Simulation summary

Crystal & Symmetry & Case & Method & Remark & Result & measured \\
\hline
MoSSe & P3m1 & - & HSE06@PBE & - & computed largest gap near E$_{F}$ 1.021 eV; computed gap between the highest occupied and lowest unoccupied levels 1.021 eV & MoSSe (P3m1): band gap 1.96 eV (film, 1 layer, 13 K, scanning tunnelling spectroscopy) \\
orthorhombic tridymite (silica) & C222$_{1}$ & (110) facet, 13.2 Å slab & HSE06@PBE & - & ionization potential (IP) 7.85 eV & SiO2 (amorphous): ionisation energy 9.4 eV \\
TiCuO$_{2}$ & R-3m & - & DFT (PBE) & - & computed energy band gap 0.00 eV & - \\
Al$_{2}$GaIn$_{2}$P$_{5}$ (11-20) surface & R3m & 6.0 Å slab & DFT (PBE) & - & computed energy band gap 0.68 eV & - \\
GaIn$_{5}$Te$_{3}$Se$_{3}$ & Cm & ultrathin sheet, 2L & PBEsol+D3 & - & computed E$_{g}$ (direct) 0.992 eV & - \\
Cd$_{4}$Se$_{3}$S & P-43m & - & HSE06@PBE & - & computed energy band gap 1.50 eV & - \\
SnAlN$_{2}$Br & I-4m2 & - & r2SCAN meta-GGA & doubtful & hole effective mass (harmonic mean over directions) 0.992 m0 & - \\
Ge$_{3}$Sb$_{2}$Se$_{6}$ & Cm & - & r²SCAN+rVV10 & - & mean density of states in a window of roughly ±0.4 eV centred on E$_{F}$ 0.146 states/eV per atom & - \\
Ru$_{3}$FeNi$_{4}$ & R-3m & Co incorporated on the Ni sublattice (Co$_\text{Ni}$) (next to 6 Ni and 6 Ru), 6.25% Co substitution & DFT (PBE) & - & mean density of states in a window of roughly ±0.4 eV centred on E$_{F}$ 1.419 states/eV per atom; degree of spin polarisation around E$_{F}$ -12.98 %; net μ$_{spin}$ per cell 18.84 μB; max. atomic spin moment m$_{s}$ 2.601 μB & - \\
TaTiSi$_{4}$ & F222 & - & r2SCAN meta-GGA & - & mean density of states in a window of roughly ±0.2 eV centred on E$_{F}$ 0.242 states/eV per atom & - \\
rhombohedral Bi2Se3 & R-3m & - & DFT-LDA & - & volume 27.6 A^3/atom & volume 28.38 Å³/atom (diffraction) \\
RuGe (110) surface & Pm-3m & 12.7 Å slab & DFT-LDA & - & γ$_{surf}$ 1.65 J m-2 & - \\
2H-aluminum phosphide (10-10) surface & - & 13.4 Å slab & optB88-vdW & - & CBM depth below vacuum 4.11 eV & - \\
PdCo (100) surface & C2/m & 13.1 Å slab & DFT (PBE) & - & nearest-neighbor distance averaged over all atoms 2.515 Å; height difference between the highest and lowest nuclei in the film 11.01 Å; minimum atomic pair distance r$_{min}$ 2.409 Å & - \\
Al$_{2}$Ti & - & slab model of the (010) surface, ca. 12 Å thick, outermost aluminum exchanged for silicon & DFT-LDA & - & E$_{vac}$ − E$_{F}$ 4.16 eV & - \\
Al$_{4}$P$_{3}$As & Cm & - & DFT (PBE) & - & hole effective mass (harmonic mean over directions) 0.323 m0 & - \\